With HSE06, we obtain for Li4AgPu3S8 in R-3m a computed Eg of 0.39 eV.

Calculations on BaAgP in P63/mmc with GW (G₀W₀@r2SCAN) yield a computed Eg of 0.90 eV.

With GW (G₀W₀@r2SCAN), we obtain for SrYCuTe2S in Cmcm a computed Eg of 1.63 eV.

Calculations on CuGeAsS in R3m with GW (G₀W₀@HSE06) yield a computed Eg of 0.53 eV.

Calculations on AgCuAl2O4 in P-6m2 with GW (G₀W₀@r2SCAN) yield a computed Eg of 2.31 eV.

With r2SCAN, we obtain for LaScIrO6 in P-31c a computed Eg of 0.85 eV.

Calculations on Rb4NaCe3Se8 in R-3m with HSE06 yield a computed Eg of 1.46 eV.

With GW (G₀W₀@r2SCAN), we obtain for Ta2FePtSn2 in I-42d a computed Eg of 0.99 eV.

With HSE06, we obtain for BaMnN3 in Cmcm a computed Eg of 0.17 eV.

Calculations on Ge3Te2Se in P-3m1 with GW (G₀W₀@HSE06) yield a computed Eg of 0.46 eV.

Calculations on OsF6 in Pnma with r2SCAN+rVV10 yield a computed Eg of 0.20 eV.

Calculations on CuGaOS in P21/c with GW (G₀W₀@r2SCAN) yield a computed Eg of 1.50 eV.

With GW (G₀W₀@r2SCAN), we obtain for BaLa2ZnO5 in I4/mcm a computed Eg of 5.13 eV. In experiments on it, the optical gap is 4.7 eV (roughly, from a Tauc plot for an indirect gap, at an unstated temperature, by diffuse reflectance, on a powder).

With HSE06, we obtain for Al2CrS4 in Fd-3m a computed Eg of 0.98 eV.

With r2SCAN, we obtain for K2Rh2NpS6 in C2/m a computed Eg of 0.98 eV.

With HSE06, we obtain for BiGaV2S6 in P21/m a computed Eg of 1.67 eV.